GeBiSbSe4 (I-4m2), at 8 GPa by DFT (PBEsol) -> average volume per atom 23 Å3/atom
MoFe2B4 (Immm, orthorhombic), uniaxial strain ε = -1.5% along [010] by DFT (PBEsol) -> lattice parameter a 2.983 angstrom, b-axis length 3.022 angstrom, unit cell dimension c 12.57 angstrom, ρ 7.350 g/cm³, average nearest-neighbor distance 1.941 angstrom, minimum first-shell distance around B 1.790 angstrom [observed: MoFe2B4 (Immm): a = 2.987, b = 3.097, c = 12.75 Å (single crystal, 293 K, single-crystal X-ray diffraction, on the paper's own axes)]
gallium(III) nitride, +2% (0001) biaxial strain, out-of-plane dimension fixed by HSE06+D3(BJ) -> theoretical E_gap 2.7 eV [observed: unstrained GaN (wurtzite, P63mc): band gap = 3.42 eV (300 K)]
ordered Ba0.5Sr0.5ZrO3 (Pmm2, orthorhombic), uniaxial strain ε = -1.5% along [001] by DFT (PBEsol) -> theoretical lowest direct band-gap energy E_dir 3.404 eV
CaH4ZnO4, 2D sheet by DFT (PBE) -> CBM effective mass 0.61 m0
ZrWTi2C4 (R-3m, rhombohedral), biaxially strained by +3% in the (0001) plane by LDA (VWN) -> DOS within ~0.2 eV of E_F 0.338 states/eV per atom
Cd2HgS2Se (Imm2, orthorhombic) by DFT (PBEsol) -> wavenumber of the lowest-lying optical phonon at the Brillouin zone centre (negative if imaginary) 29.82 cm⁻¹
ordered InGa0.5Al0.5O3 (R3, rhombohedral), uniaxial strain ε = +2% along [0001] by mBJ -> theoretical lowest direct band-gap energy E_dir 4.107 eV